Computed values

B3As2Sb (I-4m2), +2% biaxial strain in the (001) plane, other dimensions held; DFT (r2SCAN); mean nearest-neighbour distance 2.151 Å; d_min(As–first shell) 2.130 Å; largest As–ligand distance in the first coordination shell 2.137 Å
chalcopyrite cadmium silicon diphosphide; PBEsol+D3; formation energy per atom -0.24 eV atom⁻¹ [measured: formation enthalpy -108.8 kJ/mol]
NbNi (P4/mmm); AM05+SOC; density of states N(E) averaged over approximately EF ± 0.2 eV 0.940 states/eV per atom
Zr2As (I4/mmm), +1% uniaxial strain along [001]; PBEsol+SOC; density of states N(E) averaged over approximately EF ± 0.2 eV 0.618 states/eV per atom
CaCdSi (calcium cadmium silicide) (P4/nmm, no. 129); PET-OMat-S (machine-learned potential); atomic volume 23.6 Å3/atom
MnP-type platinum monosilicide, [010], [100] shear strain component = +6.75%; DFT (PBEsol); density of states N(E) averaged over approximately EF ± 0.2 eV 0.246 states/eV per atom; strain energy 12.56 meV per atom; stress in shear 3.808 GPa
Cu2InAlTe4 (copper indium aluminum telluride) (I-4, no. 82); rVV10; computed min. direct gap 0.462 eV
BaSrPtSi (barium strontium platinum silicide) (R3m, no. 160), at the lattice parameters of BaSrPtGe; SCAN; density of states N(E) averaged over approximately EF ± 0.2 eV 0.687 states/eV per atom; average Fermi velocity 3.010 10⁵ m/s
wurtzite beryllium selenide; evGW0@r2SCAN; computed band gap 4.54 eV [measured: BeSe (F-43m): band gap 4.0 eV]
Sn3SSe3Te2 (P3m1, no. 156), at the lattice parameters of Zr3SSe3Te2; rev-vdW-DF2; density of states N(E) averaged over approximately EF ± 0.2 eV 0.415 states/eV per atom
SnPt3Te8 (C2/m); r2SCAN+D3(BJ); formation energy per atom -0.35 eV atom⁻¹
K4AgCl5 (potassium silver chloride) (R-3m, no. 166); PBEsol+D3; computed min. direct gap 2.968 eV
Mg2Cd3S4Se (Imm2, no. 44), +1.5% equibiaxial strain in (001), other strain components zero; BLYP; computed band gap 1.42 eV
GeHfO4 (C2221); DFT (PBEsol) (remark: doubtful); orientationally averaged effective hole mass (harmonic average) 2.633 m_0
InGaTe2 (P3m1), -1.2% biaxial strain in the (0001) plane; HSE06+D3(BJ); computed min. direct gap 1.183 eV; strain energy 2.400 meV per atom; average in-plane normal stress (+ tensile, − compressive) -1.050 GPa
boron nitride (Fmm2, no. 42), [001], [100] shear strain component = +2.25%; hybrid DFT (HSE06); computed min. direct gap 5.921 eV [measured: BN (hexagonal (layered), P63/mmc): smallest direct gap 6.42 eV (film, 300 K, photocurrent excitation spectroscopy)]